DFT results

PET-OMat-S (machine-learned potential) gives CsCl-type AuLi in Pm$\bar{3}$m (fixed AuZn cell) an elastic tensor component C$_{11}$ of 19.32 GPa, an elastic tensor component C$_{12}$ of 46.32 GPa and an elastic tensor component C$_{44}$ of 30.63 GPa.
DFT (PBEsol) gives AlLi$_2$NiO$_4$ in C2/m a min. Ni–1NN distance of 1.924 Å and a longest Ni bond length in the first coordination shell of 1.968 Å.
PW91 gives GeSi$_2$Sn$_2$ in R3m a volume of 27.6 A^3/atom.
PET-OMat-S (machine-learned potential) gives Ge$_4$SiTi$_3$ in P$\bar{4}$3m (remark: without LO-TO splitting) a highest Γ-point phonon frequency of 309 1/cm.
DFT (PBE) predicts that AlGaSb$_2$ in P$\bar{4}$m2 has a Debye characteristic temperature from elastic data of 264.6 K.
DFT (r2SCAN) predicts that Cu3Au-type Cu$_3$Pd has a density of electronic states g(E) within roughly 0.2 eV on either side of the Fermi level of 0.344 states/eV per atom and an avg. Fermi velocity v$_F$ of 6.800 10⁵ m/s.
GFN1-xTB (tight binding) predicts that SnSi3 in P-3m1 (-1.5% biaxial strain in the (10-10) plane) has a volume of 23.7 A^3/atom.
Experiment gives SrO (Fm-3m) a static permittivity of 13.1 (rocksalt). DFT (PBEsol) gives rocksalt strontium monoxide a total (electronic + ionic) dielectric constant of 19.2.
r2SCAN+rVV10 gives CoSiV in Pnma (under +2.25% shear between [001] and [010]) a density of electronic states g(E) within roughly 0.4 eV on either side of the Fermi level of 0.619 states/eV per atom.
As measured, LaMnO3 (orthorhombic, Pnma) has an ordered moment of 3.7 μB (for Mn, 4.2 K). DFT (r2SCAN) predicts that LaMnO3 in Pm-3m has a density of electronic states g(E) within roughly 0.2 eV on either side of the Fermi level of 0.101 states/eV per atom, a spin polarization near E$_F$ of 99.84 % and a maximum spin magnetic moment on a single atom of 3.727 μB.
SevenNet-l3i5 (machine-learned potential) gives GePd$_4$Pt$_2$Si$_2$ in Amm2 (+1.6% strain applied along the [001] axis) a volume of 15.1 A^3/atom.
DFT (PBE) predicts that Br$_3$La$_3$Mn in Pm$\bar{3}$m (remark: not the ground state) has a volume of 32.3 A^3/atom.
PET-OMAD-S+D3(BJ) (machine-learned potential) predicts that AlN$_4$ScY$_2$ in P2/m has a G$_{Hill}$ of 119.8 GPa, a VRH-averaged elastic modulus E of 296.3 GPa, a ν (Hill average) of 0.237, a polycrystalline longitudinal sound velocity of 8.022 km s⁻¹, a shear sound speed (polycrystalline) of 4.711 km s⁻¹ and a Debye characteristic temperature from elastic data of 683.6 K.
Experiment gives WB2 (P6/mmm) a volume of 8.03 Å³/atom (diffraction). DFT (PBEsol) predicts that AlB2-type tungsten diboride in P6/mmm has a volume of 8.7 A^3/atom.
DFT (LDA) gives GeO$_8$SiSn$_2$ in Pm ((001)-plane biaxial strain: -1.5%) a hole effective mass (harmonic mean over directions) of 1.787 m_e.
DFT (r2SCAN) predicts that Mg2HfNbO6 in P4/mmm has an E$_f$ of -2.56 eV/atom.
Experiment gives unstrained SiO2 (C2221) a volume of 15.08 Å³/atom (diffraction). non-SCC DFTB (tight binding) predicts that orthorhombic tridymite (silicon(IV) oxide) in C222$_1$ (-1.5% strain applied along the [010] axis) has a volume of 13.9 A^3/atom.
As measured, CdP2 (P43212) has a band gap of 2.02 eV (single crystal, 293 K). HSE06@PBE predicts that cadmium diphosphide (CdP$_2$) in I4$_1$22 has a computed E$_g$ (direct) of 2.095 eV.
PET-MAD-S 1.6 (machine-learned potential) predicts that Mn$_3$Mo$_3$Pt$_2$ in P$\bar{6}$m2 (ε = +2.4% along [1$\bar{1}$00], all other strain components zero) has an elastic strain energy of 8.037 meV atom⁻¹ and a σ$_{uniaxial}$ (tensile > 0) of 7.761 GPa.
DFT (r2SCAN) gives zinc-blende GaN in F-43m a ΔE relative to the WZ phase of 7.11 meV atom⁻¹.
DFT (PBE) gives IrK$_2$MoO$_6$ in P4/mmm a shear sound speed (polycrystalline) of 3.981 km s⁻¹ and a Debye characteristic temperature from elastic data of 571.0 K.
DFT (PBE) predicts that Si$_4$Ti$_3$Zr in Cc has a unit-cell parameter a of 7.373 Å, a lattice parameter b of 13.35 Å, a unit-cell parameter c of 6.290 Å, a theoretical density of 4.597 g/cc, a mean NN distance of 2.502 Å and a β (conventional cell) of 125.9 degrees.
GW (G0W0@PBE) predicts that sodium hydrogen fluoride (NaHF$_2$) in R$\bar{3}$m has a computed E$_g$ (direct) of 11.49 eV.
DFT (PBEsol) gives Co$_5$Ni in P2/m ((001)-plane biaxial strain: -1.5%) a unit-cell parameter a of 4.188 Å, a lattice parameter b of 2.405 Å, a unit-cell parameter c of 6.044 Å, a theoretical density of 9.637 g/cc, a mean NN distance of 2.405 Å and a min. Co–1NN distance of 2.405 Å.